{"formula": "monoclinic PdHgO2", "sg": "C2/m", "xc": "r2SCAN", "electronic part of the relative permittivity at the r²SCAN level": 8.21}
{"formula": "rhombohedral Sb3Se2", "sg": "R-3m", "xc": "r2SCAN+rVV10", "magnetic moment per atom [μB/atom]": 0.00}
{"formula": "CuB2O4", "sg": "I-42d", "xc": "r2SCAN", "mean atomic volume [Å³/atom]": 8.8, "expt.": "volume 8.90 Å³/atom (diffraction)"}
{"formula": "Na7EuBe8SiO4(AsO4)7", "sg": "C2", "case": "(110) surface", "xc": "r2SCAN", "remark": "may be polar", "surface energy [J m-2]": 0.72}
{"formula": "GdSn3", "sg": "Pm-3m", "case": "(331) surface", "xc": "r2SCAN", "surface energy [J m-2]": 0.57}
{"formula": "cubic HfPtBa2O6", "sg": "Fm-3m", "case": "oxygen vacancy (V_O)", "xc": "r2SCAN+rVV10, against HSE06's band edges", "donor ionization energy [eV]": 2.33, "deepest defect transition level, from the nearer of the VBM and CBM [eV]": 1.17}
{"formula": "Mg23SnW8O48", "sg": "P1", "xc": "r2SCANh", "magnetic moment per atom [μB/atom]": 0.00}
{"formula": "hexagonal Pd2RuLa3Li3", "sg": "P-62m", "xc": "BEEF-vdW", "magnetic moment per atom [μB/atom]": 0.00}
{"formula": "Cs4HfIn4SiP8", "sg": "I222", "xc": "r2SCAN+rVV10", "E_f [eV per atom]": -0.59}
{"formula": "moissanite-6H (SiC)", "case": "(21-30) slab", "xc": "r2SCAN+rVV10", "surface energy [J m-2]": 3.53, "expt.": "SiC (hexagonal, P63mc): mean surface energy 3 J/m²"}
{"formula": "tetragonal Pt5HfSi", "sg": "P4/mmm", "xc": "r2SCAN", "shear modulus G [GPa]": 94, "modulus of elasticity [GPa]": 249}
{"formula": "KBa6SrBi3Te3", "sg": "R3", "case": "(3-2-12) surface", "xc": "r2SCAN+rVV10", "remark": "may be polar", "surface energy [J m-2]": 0.59}
{"formula": "hexagonal AlSc3N2", "sg": "P6_3/mmc", "xc": "r2SCAN+rVV10", "mean atomic volume [Å³/atom]": 14.4}
{"formula": "monoclinic Al8Hg6PbTe20", "sg": "C2", "xc": "r2SCAN+rVV10", "E_f [eV per atom]": -0.32}
{"formula": "hexagonal Co2Fe3Mn3Zr4", "sg": "P-6m2", "xc": "r2SCAN", "shear modulus G [GPa]": 79, "modulus of elasticity [GPa]": 193}
{"formula": "Tl3AsSe3", "sg": "R3m", "xc": "G0W0 from r2SCAN (with r2SCAN's spin-orbit coupling added)", "calculated G0W0+SOC direct band gap [eV]": 1.39, "calculated difference between the direct and fundamental band gaps (G0W0+SOC) [eV]": 0.12}
{"formula": "NaInGeSe4", "sg": "I-4", "xc": "r2SCAN+rVV10", "calculated density [g/cm^3]": 4.54, "E_hull (compound itself excluded from the hull) [meV/atom]": 14, "cohesive energy [eV per atom]": 3.36}
{"formula": "monoclinic Au3Mg4Rb3Sb2O12", "sg": "C2/m", "xc": "r2SCAN", "E_f [eV per atom]": -1.78}
{"formula": "orthorhombic Al2Nd3NaO8", "sg": "Amm2", "xc": "GW (G0W0 from r2SCAN)", "remark": "4f levels left out", "calculated E_g [eV]": 5.40}
{"formula": "monoclinic Bi3Lu5S12", "sg": "C2", "xc": "HSE06", "calculated E_g [eV]": 3.04}
{"formula": "tetragonal TiSr2LiN3", "sg": "P4/nmm", "xc": "r2SCAN", "calculated density [g/cm^3]": 4.43, "E_hull (compound itself excluded from the hull) [meV/atom]": 108, "cohesive energy [eV per atom]": 4.57}
{"formula": "cubic CsScRuC6N6 (110)", "sg": "F-43m", "xc": "r2SCAN", "surface energy [J m-2]": 0.83}
{"formula": "orthorhombic Na2GeO3", "sg": "Cmc2_1", "xc": "r2SCAN", "calculated smallest direct gap [eV]": 4.06, "calculated band-gap energy (incl. SOC) [eV]": 3.78}
{"formula": "monoclinic CrBa2S4", "sg": "P2_1/m", "xc": "HSE06", "calculated E_g [eV]": 1.85}
{"formula": "tetragonal Ti35PtN36", "sg": "P4/mmm", "case": "neutral nitrogen vacancy (V_N)", "xc": "r2SCAN", "change in total cell magnetization due to one vacancy [Bohr magnetons]": 0.00}
{"formula": "AlV3O6", "sg": "R-3", "xc": "r2SCAN", "K_0 [GPa]": 212}
{"formula": "beta-HgB4O7 (110)", "xc": "r2SCAN", "surface energy [J m-2]": 0.85}
{"formula": "Ba5W4O15", "sg": "R-3m", "case": "(0001) surface", "xc": "r2SCAN", "remark": "on (0001), next to O and W", "dissociation barrier of adsorbed H2 (r2SCAN) [eV]": 2.31, "energy barrier for dissociating gaseous H2 on the surface (r²SCAN) [eV]": 2.25, "r2SCAN energy of H2 fragments coadsorbed on neighboring sites [eV]": 1.71, "r²SCAN transition state energy for dissociative chemisorption of H2 [eV]": 2.25}
{"formula": "orthorhombic CO2", "sg": "Cmce", "xc": "a fit to the RPA's screening (on r2SCAN's bands)", "screening wave vector [Å⁻¹]": 1.43}
{"formula": "orthorhombic Y2BaO4", "sg": "Pmmn", "xc": "r2SCAN+rVV10", "magnetic moment per atom [μB/atom]": 0.00}
{"formula": "monoclinic RuCd2Cl6 (201)", "sg": "C2/m", "xc": "r2SCAN+rVV10", "surface energy [J m-2]": 0.25}
{"formula": "rhombohedral NaSbO3", "sg": "R-3c", "xc": "r2SCAN", "E_f [eV per atom]": -1.73}